DFT results

formula  space group  system  functional  remark  result  experiment
Cd3LaMgSr3  I4/mmm  -  r²SCAN  -  E_f -0.28 eV per atom  -
GeO14Si3Y4  P2_1  -  PBEsol  -  E_f -3.15 eV per atom  -
Au2S4SnSr  I222  (100)-oriented surface, 6.5 Å film  r²SCAN  -  specific surface energy 0.35 J/m²  -
PdRh2  P-3m1  (0001)-oriented surface, 6.6 Å film  r²SCAN  -  work function φ 5.18 eV  -
SbYZr  I4/mmm  -  r²SCAN  -  unit-cell parameter a 4.277 Å; c-axis lattice parameter 16.65 Å  a = 4.245 Å (powder X-ray diffraction)
Cu3Au-type MnNi3  -  gallium dopant on a nickel site, 1 in 24  r²SCAN  -  energy of substitution -0.64 eV  -
Cu2MnNi  P4/mmm  neutral hydrogen interstitial defect, 32-atom cell  PBEsol  -  D(E) averaged from about 0.4 eV below to about 0.4 eV above E_F 0.547 states/eV per atom; degree of spin polarisation around E_F -47.24 %; cell spin magnetic moment 36.36 μB; maximum atom-resolved spin moment 3.571 μB  -
Ca2PSb2Sc2  I4/mmm  neutral antisite phosphorus on the antimony sublattice, 35-atom cell, from the pure elements  MACE-MPA-0 (machine-learned potential)  -  ΔE_f 0.13 eV  -
B4Fe7Pd  Immm  close pair  HSE06  doubtful: it includes the strain energy of another functional's geometry  pair association energy (negative favors association) 0.093 eV  -
Bi2Ca2Cd  Cmc2_1  -  r²SCAN  -  electron effective mass m* 0.05 m0  -
BaCdRh2  Pmmn  -  PBEsol  -  V/N 24.6 Å^3/atom  -
CsLi2BiBr6  R-3  (11-20) surface, 10.4 Å film  PBEsol  -  electron affinity 3.90 eV  -